Si-III / HSE06 / volume 18.2 Å³/atom; vs experimental value: volume = 18.26 Å³/atom (diffraction)
Nb2Ru3IrCo2 (Pmm2), at 15 GPa / BEEF-vdW / volume 13.3 Å³/atom